Calculated properties

According to r²SCAN+rVV10, Na3TbCl6 in P2_1/c has a cell volume per atom of 24.4 Å³/atom.
According to DFT-r2SCAN, GaHf11N12 in Amm2 has a cell volume per atom of 13.0 Å³/atom.
According to r²SCAN+D4, Lu2HfO4I2 in P-3m1 has a cell volume per atom of 18.3 Å³/atom.
At the r²SCAN+U level, Sr8Mn8O21 in P2/m shows a cell volume per atom of 12.2 Å³/atom.
At the DFT-r2SCAN level, wurtzite aluminium antimonide shows a cell volume per atom of 29.4 Å³/atom. Experimentally, AlSb (F-43m) has a volume of 28.86 Å³/atom (diffraction).
At the r²SCAN+rVV10 level, BaWS4 in I-4 shows a cell volume per atom of 25.7 Å³/atom.
According to r²SCAN+rVV10, Cu3I2Cl in P-3m1 has a cell volume per atom of 23.7 Å³/atom.
According to DFT-r2SCAN, ErNiSi2 in Cmcm has a cell volume per atom of 15.8 Å³/atom. Experimentally, ErNiSi2 (Cmcm) has a volume of 15.99 Å³/atom (295 K, diffraction).
According to DFT-r2SCAN, TiMo2CN2 in P63/mmc has a cell volume per atom of 10.0 Å³/atom.
According to DFT-r2SCAN, W3ReGeAs5 in Cm has a cell volume per atom of 17.3 Å³/atom.
At the DFT-r2SCAN level, thortveitite-type Cd2As2O7 in C2/m shows a cell volume per atom of 13.8 Å³/atom. As measured, Cd2As2O7 (C2/m) has a volume of 13.55 Å³/atom (293 K, diffraction).
According to DFT-PBEsol, Ag2ZrCl6 in P-31m has a cell volume per atom of 23.4 Å³/atom.
According to DFT-r2SCAN, CaSnN2 in R-3m has a cell volume per atom of 13.1 Å³/atom.
According to r²SCAN+D4, ordered AlTe0.5Se0.5 in P-3m1 has a cell volume per atom of 28.3 Å³/atom.
At the r²SCAN+U level, Sr2CoO4 in I4/mmm shows a cell volume per atom of 13.1 Å³/atom.
At the DFT-r2SCAN level, ordered W0.5Mo0.5O3 in Pnma shows a cell volume per atom of 14.4 Å³/atom.